First-principles data

1. ZrO2 [P42/nmc], +1.2% uniaxial strain along [110]: rigid-ion Morse (force field) (remark: doubtful) average volume per atom 11.1 Å^3/atom; vs experiment: unstrained ZrO2 (P42/nmc): volume 11.13 Å³/atom (diffraction)
2. ZnCa$_{3}$O$_{4}$ [R$\bar{3}$m]: LDA average volume per atom 12.1 Å^3/atom
3. Sn2SSe3 [P3m1], +2% biaxial strain in the (0001) plane: PBE+D3(BJ) average volume per atom 25.2 Å^3/atom
4. Al$_{6}$Fe$_{6}$Hf [Immm]: PBE average volume per atom 13.6 Å^3/atom
5. MoW$_{3}$Se$_{8}$ [P$\bar{6}$m2]: LDA average volume per atom 19.4 Å^3/atom
6. AlGa$_{3}$N$_{4}$ [Pm], at a pressure of 16 GPa: PBEsol average volume per atom 10.4 Å^3/atom
7. WSSe [P$\bar{6}$m2], biaxial ε$_{∥}$ = -3%, (0001) plane: PBE+D3(BJ) average volume per atom 17.7 Å^3/atom
8. Nb$_{2}$ZrMo$_{3}$N$_{6}$ [P3m1]: PBE average volume per atom 10.7 Å^3/atom
9. GaSrGeH [P3m1], biaxial ε$_{∥}$ = -2%, (10$\bar{1}$0) plane: r²SCAN average volume per atom 18.7 Å^3/atom
10. HgY$_{2}$P$_{2}$Br$_{2}$ [R3m]: r²SCAN average volume per atom 29.7 Å^3/atom
11. WTiO$_{5}$ [Amm2]: PBEsol average volume per atom 12.9 Å^3/atom
12. Ti2MoCu3 [P3m1], at 15 GPa: r²SCAN average volume per atom 12.9 Å^3/atom
13. Co3Al2GeO8 [Imm2], -2.25% uniaxial strain along [100]: r²SCAN (remark: doubtful) average volume per atom 9.7 Å^3/atom
14. wurtzite InSb, biaxial ε$_{∥}$ = +1%, (0001) plane: PBEsol average volume per atom 35.0 Å^3/atom; vs experiment: unstrained InSb (F-43m): volume 33.85 Å³/atom (diffraction)
15. Rh2O3 [R-3c], at 1.5 GPa: r²SCAN average volume per atom 10.6 Å^3/atom
16. Mg2Sc2AlGaO8 [Pm], +1.6% uniaxial strain along [100]: PET-OMat-S (machine-learned potential) average volume per atom 11.4 Å^3/atom